r2SCAN+D3(BJ) predicts that Sn4SeSO6 (space group R3m, #160) has a volume of 17 A^3/atom.
r²SCAN predicts that Pt (space group Fm-3m) has a volume of 15 A^3/atom. In the lab, it shows a volume of 15.09 Å³/atom (diffraction).
EAM (force field) predicts that TiW$_{3}$ (space group C2/m, #12) has a volume of 16 A^3/atom.
GGA-PBEsol predicts that MgCdZnO$_{3}$ (space group C2/m, #12) has a volume of 11 A^3/atom.